First-principles data

According to HSE06, Na4MgZnCl4Br4 (Immm) has a calculated density of 2.936 g/cm³, a mean nearest-neighbor separation of 2.637 Å, a cell length a of 7.755 Å, a b lattice parameter of 7.955 Å, a unit cell dimension c of 11.79 Å and a mean separation ⟨d⟩ between magnesium and its 6 closest neighbors of 2.634 Å.
According to r2SCAN, NbV2W3Mo6 (Cmmm) has a calculated VBM–CBM gap of 0.0 eV.
At the HSE06 level, the point defect Cu_i× in RbCa2Cl5 (Immm) (32-atom supercell, referenced to the pure elements) shows a formation energy of 3.3 eV.
According to HISS+SOC, a PbVO3Cl(001) slab (Pnma) (3.6 Å slab) has a calculated VBM–CBM gap of 3.9 eV. Measurements on bulk PbVO3Cl (Pnma) find a band gap of 2.25 eV (powder, diffuse reflectance).
At the PBEsol level, the point defect Ru_Co in TiCo2Al5 (I4/mmm) (substitution level 1/8) shows a density of states within about 0.4 eV of the Fermi energy of 0.514 states/eV per atom.
According to PBEsol, Ni5PdFe2 (I4/mmm) has a νH of 0.295, a speed of sound (longitudinal, polycrystalline) of 6.138 km s⁻¹, an aggregate shear-wave velocity VS of 3.311 km s⁻¹ and a Debye temperature from elastic wave velocities of 491.1 K.
According to r2SCAN, VH4O2I2 (C2/m) has a volume of 19 Å³ per atom.
At the HSE06 level, Sc2Mo2Cr7Co (Cmm2) (small pair separation) (remark: doubtful: it includes the strain energy of another functional's geometry) shows a pairwise interaction energy ΔE_int (positive = repulsive) of -0.265 eV.
According to PBEsol, Pd3AgCu2 (P4/mmm) has a density of states within about 0.4 eV of the Fermi energy of 1.054 states/eV per atom.
At the r2SCAN level, the (11-20) surface of Hf4C2SbAs (P-6m2) (5.1 Å film) shows a surface energy of 2.0 J/m^2.
According to PBEsol, W2Mo5CrN8 (P3m1) has a density of states within about 0.4 eV of the Fermi energy of 0.463 states/eV per atom, a shear modulus (VRH average) of 231.7 GPa, an E_VRH of 578.8 GPa, an elastic stiffness c11 of 661.9 GPa, an elastic stiffness c12 of 222.2 GPa and an elastic stiffness c13 of 222.2 GPa.
According to LDA, the point defect Si_Ge (site 2 of 3) in Y2AgNi3Ge4 (C222) (substitution level 1/12) has a density of states within about 0.4 eV of the Fermi energy of 0.475 states/eV per atom.
According to PBEsol, LiLuTe2 (P-3m1) has a Debye temperature from elastic wave velocities of 215.1 K.
According to HSE06, an AuCoS2(10-10) slab (R-3m) (4.8 Å slab) (remark: doubtful) has a largest local magnetic moment (spin contribution) of 2.075 μB.
According to optPBE-vdW, IrSi (P21/c) has a density of states within about 0.2 eV of the Fermi energy of 0.114 states/eV per atom.
According to PBEsol, the (101) surface of NbCu2 (I4/mmm) (10.5 Å film) has a surface energy of 2.3 J/m^2.
According to PBEsol, a Hf2RuGe2(100) slab (P4/mbm) (9.6 Å slab) has a density of states within about 0.2 eV of the Fermi energy of 0.681 states/eV per atom.
According to PBEsol, a LiBa2AgP2(11-20) slab (P-6m2) (11.1 Å slab) has a surface energy of 0.8 J/m^2.
According to r2SCAN, a Ga2AlN2As(100) slab (Imm2) (5.1 Å slab) has a density of states within about 0.2 eV of the Fermi energy of 0.130 states/eV per atom.
According to r²SCAN+rVV10, the point defect Zr_Cu in delafossite CuAlO2 (R-3m) (substitution level 1/16) has a M_tot per cell of 3 μB and a largest local magnetic moment (spin contribution) of 0.628 μB.
At the PBEsol level, the point defect Ni_Au in NaAuO2 (Cmcm) (substitution level 1/8) shows a substitutional energy of -1.3 eV.
According to r2SCAN, a Sc4TiO4Se4(100) slab (C2/m) (6.6 Å slab) has a mean nearest-neighbor separation of 2.223 Å, a z_max − z_min of the slab's atomic positions of 5.284 Å and a separation of the closest pair of atoms of 1.938 Å.
At the r²SCAN+SOC level, the point defect Ir_Pt (next to 8 Cu and 4 Mo) in Mo3Pt2Cu3 (P-4m2) (substitution level 1/8) shows a density of states within about 0.4 eV of the Fermi energy of 0.613 states/eV per atom.
According to r2SCAN, Ga19Pb2N9P12 (P1) (small pair separation) has a calculated E_LUMO − E_HOMO of 0.000 eV.
According to HSE06, the point defect P_O (site 3 of 4) in Li6Nb2O7 (P-1) (P doping level: 3.57%) has a calculated E_LUMO − E_HOMO of 0.000 eV.
At the r2SCAN level, the (110) surface of WMo2Co2 (I4mm) (10.9 Å film) shows a mean nearest-neighbor separation of 2.528 Å, a z_max − z_min of the slab's atomic positions of 8.835 Å and a separation of the closest pair of atoms of 2.425 Å.
According to HISS+SOC, a TlCdAsBr6(11-20) slab (P312) (3.5 Å slab) has a calculated VBM–CBM gap of 3.0 eV.
At the HSEsol level, a Mg5VO6(010) slab (C2/m) (9.0 Å slab) (remark: doubtful: the k-mesh, or the interpolation on it, may be too coarse) shows a work function of 3.0 eV.
At the r²SCAN+D3(BJ) level, the point defect V_Mg× in KMgCuS2 (P2/c) (40-atom supercell) shows a M_tot per cell of 2 μB and a largest local magnetic moment (spin contribution) of 0.298 μB.
At the r2SCAN level, the point defect Lu_Mg in normal spinel MgAl2O4 (substitution level 1/8) shows a cell length a of 8.158 Å, a doped-site bond distance d_avg, averaged over the 4 nearest neighbours of 2.051 Å and a volume change per atom of 2.747 %.
According to r2SCAN, Al substituting for Mg in MgRh4Zn2In (P4/mmm) (1 in 4) has a density of states within about 0.4 eV of the Fermi energy of 0.438 states/eV per atom.
According to PBEsol, the point defect Ba_Sr (20-fold site) in Sr3Pd7In2 (R-3m) (substitution level 1/12) has a substitutional energy of 0.2 eV.